DFT results

* F2HK (R-3m): PBEsol formation enthalpy -2.33 eV per atom; vs measured: F2HK (I4/mcm): formation enthalpy -927.8 kJ/mol (298.15 K, evaluated thermochemical table)
* La4CuIn3 (Pmm2), +0.5% uniaxial strain along [010]: HISS+SOC theoretical bandgap energy 0.00 eV
* LaNRu2Si2 (I4/mmm): HISS+SOC D(E) averaged from about 0.4 eV below to about 0.4 eV above EF 0.156 states/eV per atom
* antiperovskite Ca3SnO (Pm-3m), -1.5% uniaxial strain along [111]: HSE06 theoretical bandgap energy 0.41 eV
* Mg2Zn3Se5 (R3m): TM (remark: doubtful: it includes the strain energy of another functional's geometry) formation enthalpy -0.85 eV per atom
* CoCu5 (Cmmm): HSE06 formation enthalpy 0.00 eV per atom
* P2Se5 (Fdd2): r²SCAN direction-averaged hole mass mh (harmonic mean) 1.476 m0
* Au2Mo3 (I4/mmm), using the Ta3Au2 cell parameters: r²SCAN nearest-neighbor distance averaged over all atoms 2.745 angstrom, mean Mo-site bond distance (CN = 14) 2.986 angstrom
* SSeTe2Zn4 (R3m): optB88-vdW (remark: doubtful: it includes the strain energy of another functional's geometry) formation enthalpy -0.59 eV per atom
* Na2TeO3 (P321): HSE06+BSE binding energy E_bind of the lowest momentum-direct exciton 1.389 eV, energy of the first bright exciton 3.226 eV, n_BSE(589 nm) 1.953
* Al2HgSeTe3 (P1): HSE06 formation enthalpy -0.59 eV per atom
* LaO3Y (P3m1), (0001) plane strained biaxially by -2.25%: PBEsol lowest optical phonon frequency at Γ (imaginary shown as negative) 119.1 cm^-1, mean phonon thermal conductivity κph at a temperature of 300 K 5.396 W/(m K), basal-plane (⊥ c) lattice thermal conductivity at room temperature 5.398 W/(m K), c-axis component of the lattice thermal conductivity tensor at room temperature 5.391 W/(m K), isotopically pure lattice thermal conductivity κ_pure at room temperature, averaged over x, y and z 5.397 W/(m K)
* As2Be3H3SbSr3 (R3): PBEsol mean high-frequency relative permittivity 9.356, zero-frequency electronic refractive index (directional average) 3.059
* AgBiCl2S (Cmcm): PBEsol (remark: without LO-TO splitting) top zone-centre optical mode 325 cm^-1
* BeMgP4Si2 (I-4): PBEsol formation enthalpy -0.35 eV per atom
* LaOPZn (R-3m): HSE06 theoretical minimum vertical band gap 1.982 eV; vs measured: LaOPZn (P4/nmm): band gap 1.5 eV (approximate)
* Au6CuPdSc4 (I4mm): SevenNet-0 (machine-learned potential) single-crystal elastic constant C44 25.63 GPa, νH 0.401, longitudinal wave velocity of the polycrystalline aggregate 3.574 km/s, transverse sound velocity vt of the polycrystalline aggregate 1.455 km/s, ΘD (elastic) 186.4 K
* NaBeSb (P-6m2): HSE06 lowest optical phonon frequency at Γ (imaginary shown as negative) 100.4 cm^-1
* As4Se3 (Pnma): PET-OMat-S+D3(BJ) (machine-learned potential) V/N 26.8 Å^3/atom
* stannite-type Cu2S4SnZn: r2SCAN50 theoretical minimum vertical band gap 4.240 eV
* Co3Si (P63/mmc), -2.4% uniaxial deformation along [0001]: MS-B86bl V/N 10.0 Å^3/atom
* Hf3P4Ta (P3m1): r²SCAN lowest optical phonon frequency at Γ (imaginary shown as negative) 82.91 cm^-1
* Ag2V (Cmcm): r²SCAN (remark: not the ground state; doubtful) Voigt–Reuss–Hill shear modulus 36.85 GPa, VRH-averaged elastic modulus E 97.69 GPa, νH 0.326, longitudinal wave velocity of the polycrystalline aggregate 4.023 km/s, transverse sound velocity vt of the polycrystalline aggregate 2.046 km/s, ΘD (elastic) 266.7 K
* BaMgAlSn2 (I-4m2): LDA V/N 27.0 Å^3/atom